Calculated properties

Within HSE12s, tin disulfide (I-42d) is found to have a calculated bandgap energy of 3.03 eV. Measurements on SnS2 (hexagonal, P-3m1) find a band gap of 2.3 eV.

CaPtAs2O8 (C2/m) (under biaxial strain of +2% in the (001) plane) was studied in HSE06, where its calculated bandgap energy equals 3.18 eV.

Within SCAN, Ti2RuZn (P4/mmm) (+2% uniaxial deformation along [001], cell otherwise fixed) is found to have a calculated bandgap energy of 0.00 eV.

Gd2Rh6BC (Fm-3m) was studied in LDA+U, where its calculated bandgap energy equals 0.00 eV.

Within HSE06, Mg2SeTe (R-3m) (uniaxial strain ∥ [1-100]: +1%) is found to have a calculated bandgap energy of 1.12 eV.

PtAl4Sn (P4/mmm) (in the PtAl4Ge lattice) was studied in r²SCAN, where its calculated bandgap energy equals 0.00 eV.

Within r²SCANh, InGa4P2As3 (R3m) is found to have a calculated bandgap energy of 1.58 eV.

RbTlTeSe4 (Cm) was studied in HSE06, where its calculated bandgap energy equals 1.41 eV.

MoAlB4 (P6/mmm) (uniaxial strain ∥ [1-100]: -2.4%) was studied in LDA, where its calculated bandgap energy equals 0.00 eV.

Mg2ZnN2 (I4/mmm) (at 4 GPa) was studied in LDA, where its calculated bandgap energy equals 0.32 eV.

Within HSE12s, Ti2HfBi (P4/mmm) (in the Ti2TaBi lattice) is found to have a calculated bandgap energy of 0.00 eV.

LuGaO3 (R32) (in the ScGaO3 lattice) was studied in PBEsol, where its calculated bandgap energy equals 3.53 eV.

Within PBE0@PBE, zinc-blende aluminum arsenide (F-43m) (pressure: 6 GPa) is found to have a calculated bandgap energy of 2.62 eV. Measurements on AlAs (zinc blende, F-43m) at ambient pressure find a band gap of 2.1 eV (photoresponse of surface barrier contact).

B19 WIr (Pmma) (-2.25% equibiaxial strain in (010), other strain components zero) was studied in HSE06, where its calculated bandgap energy equals 0.00 eV.

CaFeCoSi2 (I-4m2) was studied in PBEsol+SOC, where its calculated bandgap energy equals 0.00 eV.

Within TPSSh, Nb2RuNiSn2 (I-42d) is found to have a calculated bandgap energy of 0.62 eV.

Within r²SCAN0, NaS (P-1) (on the lattice of NaSe) is found to have a calculated bandgap energy of 3.68 eV.

Within HSE06, Al4P3As (R3m) is found to have a calculated bandgap energy of 2.02 eV.

Within CAM-B3LYP, Ba2OTe (P4/nmm) ([001], [100] shear strain component = +1.5%) is found to have a calculated bandgap energy of 5.40 eV. Experiment gives unstrained Ba2OTe (P4/nmm) an optical gap of 3.0 eV (approximate value).

Sc2Pt3Al (R-3m) was studied in HSE06, where its calculated bandgap energy equals 0.00 eV.

CaHOF (R3m) was studied in WC, where its calculated bandgap energy equals 5.06 eV.

TiCuZn (P4mm) was studied in r²SCAN, where its calculated bandgap energy equals 0.00 eV.

Within HSE06, VZrCN (R-3m) is found to have a calculated bandgap energy of 0.00 eV.

Within LDA, La2AlGaO6 (R-3) is found to have a calculated bandgap energy of 4.26 eV.

Au4AgIn (C2/m) was studied in SCAN, where its calculated bandgap energy equals 0.00 eV.

LiO (C2/m) (at 3 GPa) was studied in PBEsol, where its calculated bandgap energy equals 2.68 eV. Measurements on LiO (P63/mmc) at ambient pressure find an optical gap of 3.0 eV (powder, 295 K, UV/Vis diffuse reflectance).

La6Tl4AlGa (C2/m) was studied in HSE06, where its calculated bandgap energy equals 0.00 eV.

Within HSE06+D3, AuPS2 (Pm) is found to have a calculated bandgap energy of 1.54 eV.

Sc4GaN5 (Immm) was studied in PBEsol, where its calculated bandgap energy equals 0.33 eV.

Within HSE06, rock-salt titanium carbide (Fm-3m) (uniaxial strain ∥ [110]: +1%) is found to have a calculated bandgap energy of 0.00 eV.

Within r²SCAN, TiMo2Pt (P42/mmc) is found to have a calculated bandgap energy of 0.00 eV.

Within r²SCAN+D3(BJ), Sc3S4 (I4/mmm) (+0.8% biaxial strain in the (100) plane) is found to have a calculated bandgap energy of 0.00 eV.